DFT results

Q: What does PET-OMat-S (machine-learned potential) give for D019 Fe3Sn (P63/mmc) (+0.5% uniaxial strain along [1-100])?
A: The V/N is 13.9 Å3/atom.
When unstrained Fe3Sn (P63/mmc) is measured, the volume is 13.98 Å³/atom (diffraction).

Task: estimate the HSE06 result for Cu₂ZnHfS₄ (I-42m).
Answer: V/N 20.2 Å3/atom

Q: What does PBEsol+D3 give for calcium dihydride (CaH₂) (P4₂/mnm)?
A: The V/N is 14.7 Å3/atom.
In experiments on CaH2 (Pnma), the volume is 12.23 Å³/atom (293 K, diffraction).

Task: estimate the GFN1-xTB (tight binding) result for InGa₅B₂As₈ (R3m).
Answer: V/N 21.3 Å3/atom

Task: estimate the r2SCAN result for KZn₂InSe₄ (I222).
Answer: V/N 28.4 Å3/atom

Q: What does PBEsol give for Ti₂AgPdGa₂ (P-6m2)?
A: The V/N is 15.3 Å3/atom.

Q: What does r2SCAN+rVV10 give for NbNi (P4/nmm)?
A: The V/N is 14.3 Å3/atom.

Q: What does r2SCAN give for BaMgAl3 (I-4m2) (+1% uniaxial strain along [100])?
A: The V/N is 25.4 Å3/atom.

Q: What does optB86b-vdW give for YSI (R-3m)?
A: The V/N is 30.9 Å3/atom.

Task: estimate the r2SCAN result for ordered Cd₀.₇₅Zn₀.₂₅Te (Amm2) (+3% uniaxial strain along [100]).
Answer: V/N 33.8 Å3/atom

Q: What does r2SCAN give for cadmium(II) selenide (CdSe) (P4₂/mnm)?
A: The V/N is 30.4 Å3/atom.
In the lab, CdSe (P63mc) shows a volume of 28.05 Å³/atom (diffraction).

Q: What does r2SCAN+rVV10 give for HfPt₂Si₂ (I4/mmm)?
A: The V/N is 15.8 Å3/atom.